Calculated properties

FeS, Li substituting for Fe in a sheet, 25% Li by DFT-PBE (remark: doubtful) → density of states within about 0.4 eV of the Fermi energy 0.576 states/eV per atom, spin polarization near E$_{F}$ -7.64 %, net μ$_{spin}$ per cell 2.372 μB, maximum local spin moment 1.330 μB
hexagonal FeGe (space group P6/mmm, #191) by DFT-PBE → density of states within about 0.4 eV of the Fermi energy 0.824 states/eV per atom, spin polarization near E$_{F}$ -48.22 %, maximum local spin moment 1.400 μB [expt.: ordered moment = 1.5 μB (B35-type hexagonal kagome (CoSn type), single crystal, for Fe, neutron scattering)]
Hf$_{3}$W$_{3}$C$_{5}$ (space group Cm, #8), point defect $\mathrm{Ta_{Hf}}$ (site 1 of 2), 16.7% Ta substitution by PBEsol+SOC → density of states within about 0.4 eV of the Fermi energy 0.362 states/eV per atom
CoNiB2 (space group C2/m), Mn substituting for Ni, 1 in 6 by DFT-PBE (remark: doubtful: the average over energy may be far from the value at the Fermi level itself, and can even change the other way) → density of states within about 0.4 eV of the Fermi energy 0.446 states/eV per atom
Ni3Cu3Al2 (space group P-4m2) by DFT-r2SCAN → density of states within about 0.4 eV of the Fermi energy 0.358 states/eV per atom
SrPtSi (space group P2$_{1}$3, #198), point defect $\mathrm{V_{Sr}}^{0}$, simulation box of 24 atoms by DFT-PBE → density of states within about 0.4 eV of the Fermi energy 0.353 states/eV per atom
Fe$_{6}$Sn$_{2}$GeSi$_{3}$ (space group P$\bar{6}$m2, #187) by DFT-PBEsol → density of states within about 0.4 eV of the Fermi energy 0.911 states/eV per atom, spin polarization near E$_{F}$ -61.79 %, maximum local spin moment 1.091 μB
RuNiAgAl$_{2}$ (space group I4mm, #107) by DFT-PBEsol → density of states within about 0.4 eV of the Fermi energy 0.423 states/eV per atom
LiIn (space group Pm$\bar{3}$m, #221), point defect $\mathrm{In_{Li}}^{0}$, simulation box of 32 atoms by DFT-PBEsol → density of states within about 0.4 eV of the Fermi energy 0.314 states/eV per atom
SrCaCu$_{2}$O$_{4}$ (space group I4/mmm, #139) by WC → density of states within about 0.4 eV of the Fermi energy 0.200 states/eV per atom
MoTe$_{2}$, two-dimensional crystal by DFT-PBEsol → density of states within about 0.4 eV of the Fermi energy 0.303 states/eV per atom
Ge3Sb2Se6 (space group Cm), Cd substituting for Sb (site 1 of 2), 1 in 6 by rVV10 → density of states within about 0.4 eV of the Fermi energy 0.136 states/eV per atom
V$_{2}$CoNiSiGe (space group I2$_{1}$2$_{1}$2$_{1}$, #24) by RPBE (remark: doubtful) → density of states within about 0.4 eV of the Fermi energy 0.714 states/eV per atom, spin polarization near E$_{F}$ 54.79 %
LiFeP (space group P4/nmm, #129), point defect $\mathrm{V_{Fe}}^{0}$, simulation box of 24 atoms by DFT-PBEsol → density of states within about 0.4 eV of the Fermi energy 0.491 states/eV per atom
MoN (space group P3m1, #156) by r2SCAN+rVV10 → density of states within about 0.4 eV of the Fermi energy 0.528 states/eV per atom
La2Zn6Ge3 (space group P-62m) by LAK → density of states within about 0.4 eV of the Fermi energy 0.138 states/eV per atom